## ordered SnS0.5Se0.5, 2D form
PET-OMat-S (machine-learned potential) results
formation energy: -0.41 eV/atom

## GaAlPAs (Fmm2, no. 42)
DFT (PBE) results
remark: doubtful: it includes the strain energy of another functional's geometry
energy relative to the P-4m2 order: 0.104 meV/atom

## InYN2 (P4/nmm, no. 129), +1.5% (001) biaxial strain, out-of-plane dimension fixed
MACE-MPA-0+D3(BJ) (machine-learned potential) results
energy relative to the unstrained cell: 6.810 meV/atom
mean in-plane stress, positive in tension: 5.123 GPa

## W5Hf3N8 (Pmm2, no. 25)
PET-OMat-S (machine-learned potential) results
bulk modulus: 335 GPa

## NiRb2Te2 (Immm, no. 71), -2% [010] uniaxial strain
MACE-MPA-0 (machine-learned potential) results
remark: without LO-TO splitting
highest zone-center phonon: 223 cm-1

## tetragonal LaC2 (I4/mmm), at 4 GPa
DFT (PBE) results
density of states within about 0.2 eV of the Fermi level: 0.333 states/eV per atom
mean Fermi velocity: 7.348 10⁵ m/s
Drude plasma energy (mean over directions): 5.756 eV
Drude plasma energy (in the basal plane): 5.334 eV
Drude plasma energy (along c): 6.520 eV
resistivity times mean free path, ρλ (mean over directions): 12.24 10⁻¹⁶ Ω m²

## CdZnSe2 (P-4m2)
DFT (PBE) results
shear modulus (Hill average): 19.70 GPa
Young's modulus (Hill average): 52.82 GPa
elastic constant C11: 83.56 GPa
elastic constant C12: 31.45 GPa
elastic constant C13: 48.21 GPa

## Ag5PS4Cl2 (Amm2, no. 38), +1.6% equibiaxial strain in (010)
DFT-LDA results
hole mass (harmonic mean over directions): 1.335 m_e

## Al2YScN4 (Pm, no. 6)
MACE-MPA-0 (machine-learned potential) results
shear modulus (Hill average): 59.46 GPa
Young's modulus (Hill average): 156.1 GPa
Poisson's ratio (Hill average): 0.313
longitudinal speed of sound in a polycrystal: 7.521 km/s
transverse speed of sound in a polycrystal: 3.926 km/s
elastic Debye temperature: 554.4 K

## TiSiC2 (R3m, no. 160)
r2SCAN meta-GGA results
elastic constant C33: 386.3 GPa
elastic constant C44: 35.56 GPa
Poisson's ratio (Hill average): 0.322

## ZrO2 (Pca21)
DFT (PBE) results
calculated smallest direct gap: 4.030 eV
expt.: ZrO2 (monoclinic, P21/c): smallest direct gap = 5.3 eV (electron energy loss spectroscopy)

## Fe2CoNi (P2/m), -1% uniaxial strain along [010]
PET-OMat-S (machine-learned potential) results
energy relative to the unstrained cell: 0.412 meV/atom
uniaxial stress, positive in tension: -1.149 GPa

## HfW2TiSi4 (Pmm2, no. 25), +2.4% equibiaxial strain in (001)
DFT (PBE) results
density of states within about 0.2 eV of the Fermi level: 0.421 states/eV per atom

## BiHfSrKO6 (F-43m, no. 216), +1.5% equibiaxial strain in (001)
DFT (PBEsol) results
remark: doubtful
hole mass (harmonic mean over directions): 1.346 m_e

## ordered Ge0.75Si1.25C (P3m1, no. 156), external pressure of 3 GPa
GFN1-xTB (tight binding) results
volume: 15.3 Å³/atom

## Al2InP3 (Imm2, no. 44)
PBE+D3 results
calculated smallest direct gap: 1.686 eV